First-principles data

crystal  symmetry  system  functional  volume per atom [Å3/atom]  measured
VO2 (vanadium dioxide)  I-4m2, tetragonal  -  r2SCAN  11.4  VO2 (P21/c): volume 9.79 Å³/atom (diffraction)
Ta4Ni3PtB4  Pm, monoclinic  -  r2SCAN  11.3  -
CuCrF8  I4/m, tetragonal  -  r2SCAN+U+rVV10  13.2  -
SrSn2Se5  C2/c, monoclinic  without spin polarization  r2SCAN  28.5  -